DFT results

optB86b-vdW run on cubic TaTl3S4 [I-43m] finished: enthalpy of formation = -0.71 eV atom⁻¹
r²SCAN+D4 run on triclinic P2NH2S3 [P1] finished: enthalpy of formation = -0.28 eV atom⁻¹
r²SCAN run on tetragonal PtIrLaGeSi [P4/nmm] finished: enthalpy of formation = -1.11 eV atom⁻¹
r²SCAN run on hexagonal Pt3Nb3Ti2B [P6_3/mcm] finished: enthalpy of formation = -0.76 eV atom⁻¹
r²SCAN run on tetragonal SnCd2K4As4 [I-42m] finished: enthalpy of formation = -0.52 eV atom⁻¹
r²SCAN+D4 run on triclinic LaO3H3 [P1] finished: enthalpy of formation = -2.04 eV atom⁻¹; vs experimental value: LaO3H3 (P63/m): formation enthalpy -2.096 eV/atom (powder, 298.15 K, solution calorimetry)
r²SCAN run on orthorhombic NiCoU [Cmcm] finished: enthalpy of formation = -0.15 eV atom⁻¹
GGA-PBE run on TbFeH3 [Pm-3m], no spin finished: enthalpy of formation = -0.35 eV atom⁻¹
r²SCAN run on cubic NbScRa2O6 [Fm-3m] finished: enthalpy of formation = -3.33 eV atom⁻¹
GGA-PBE run on KFeVO4 [I-4] finished: enthalpy of formation = -1.98 eV atom⁻¹
r²SCAN+U run on NaVF3 [P6322] finished: enthalpy of formation = -2.93 eV atom⁻¹
r²SCAN run on K2NiF4-type ZrSr2O4 finished: enthalpy of formation = -3.38 eV atom⁻¹
r²SCAN run on hexagonal Cu3Pd2Ba [P6/mmm] finished: enthalpy of formation = -0.24 eV atom⁻¹
r²SCAN+rVV10 run on Au3Tl2Te2 [C2/m] finished: enthalpy of formation = -0.15 eV atom⁻¹
r²SCAN+rVV10 run on BaAcSn2 [Fm-3m] finished: enthalpy of formation = -0.67 eV atom⁻¹
r²SCAN+rVV10 run on rhombohedral InBiO3 [R-3] finished: enthalpy of formation = -1.55 eV atom⁻¹
r²SCAN run on ZnHfN2 [Pmc21] finished: enthalpy of formation = -1.12 eV atom⁻¹
r²SCAN run on rhombohedral Rh2La9Te8 [R-3m] finished: enthalpy of formation = -1.66 eV atom⁻¹
r²SCAN run on cubic RePbO3 [Pm-3m] finished: enthalpy of formation = -1.37 eV atom⁻¹
vdW-DF3-opt2 run on tetragonal Cu2PO4 [I-42m] finished: enthalpy of formation = -1.45 eV atom⁻¹
r²SCAN run on TaNiP [Pnma] finished: enthalpy of formation = -0.81 eV atom⁻¹
HSE06 run on cubic Ag2Se [Fm-3m] finished: enthalpy of formation = -0.16 eV atom⁻¹; vs experimental value: Ag2Se (P212121): formation enthalpy -42.72 kJ/mol, or -0.1476 eV/atom (powder, 298.15 K, EMF of solid-state galvanic cells)
GGA-PBE run on orthorhombic CrOF [Pmn2_1] finished: enthalpy of formation = -2.22 eV atom⁻¹
r²SCAN run on Th2Mn3C2As2 [I4/mmm] finished: enthalpy of formation = -0.63 eV atom⁻¹
vdW-DF3-opt2 run on tetragonal BiSeI [P4/nmm] finished: enthalpy of formation = -0.32 eV atom⁻¹; vs experimental value: BiSeI (Pnma): formation enthalpy -27.2 kcal/mol (vapour pressure measurement)
GGA-PBE run on monoclinic AuCuI4 [C2/c] finished: enthalpy of formation = -0.12 eV atom⁻¹
r²SCAN run on orthorhombic Fe2Ta3Si3 [Cmcm], spin polarization neglected finished: enthalpy of formation = -0.49 eV atom⁻¹
r²SCAN+rVV10 run on MgTlBi [P-62m] finished: enthalpy of formation = -0.12 eV atom⁻¹
GGA-PBE run on Cs3CuF6 [C2/m] finished: enthalpy of formation = -2.27 eV atom⁻¹
GGA-PBE run on tetragonal Cu2SrAs2 [I4/mmm] finished: enthalpy of formation = -0.51 eV atom⁻¹
r²SCANh run on orthorhombic Al2BeS4 [Pnma] finished: enthalpy of formation = -1.25 eV atom⁻¹
r²SCAN run on monoclinic Mo2CaNa4S6 [C2] finished: enthalpy of formation = -1.26 eV atom⁻¹